When the (011) face of orthorhombic Co2Pt (Immm) is calculated with r2SCAN, the surface energy σ is 2.0 J/m2.
We ran r2SCAN+rVV10 on triclinic Zr2TiS3Cl3 (P-1) and found that its width of the spectral range with hyperbolic behavior is 0.72 eV, its C* is 17, its L* is 51, its a* is 17, its CIELAB b* is 0.0 and its flat-surface absorptance averaged over the solar spectrum is 66 %.
We ran Boltzmann equation in r2SCAN+rVV10 on monoclinic barium diselenide (BaSe2) (C2/c) (temperature: 300) and found that its r2SCAN BTE lattice thermal conductivity at 300 K, averaged over x, y and z is 1.91 W m-1 K-1, its anisotropy factor κ_lat(max)/κ_lat(min) at T = 300 K from the BTE with the r2SCAN meta-GGA is 1.52 and its fractional contribution of intermode tunnelling to κ_ph at T = 300 K from the phonon Boltzmann equation in r2SCAN is 5.77 %.
When Bi2(SeO3)2(SeO4) (C2/c) is calculated with HSE06, the ΔH_f is -0.9 eV per atom.
We ran r2SCAN on the (11-20) surface of Sc2SiBSe (P63/mmc) and found that its surface energy σ is 1.2 J/m2.
We ran r2SCAN+rVV10 on triclinic potassium pentavanadate (K3V5O14) (P-1) and found that its atomic volume is 15 Å³ per atom. Experimentally, K3V5O14 (P31m) has a volume of 14.72 Å³/atom (100 K, diffraction).
When Ga3BN4 (Cm) is calculated with a calculation of effective masses (r2SCAN on HSE06's structure, without spin-orbit coupling), the DOS effective mass of electrons m_de is 0.28 m₀, the hole DOS mass is 1.13 m₀, the mean hole effective mass m_h* is 0.80 m₀, the minimum CB to CB+1 separation ΔE_min around the CBM is 1.41 eV, the m*_e along the lightest axis is 0.27 m₀ and the maximum directional electron effective mass is 0.31 m₀.
When KBaBiNbO6 (F-43m) is calculated with r2SCAN, the ΔH_f is -2.3 eV per atom.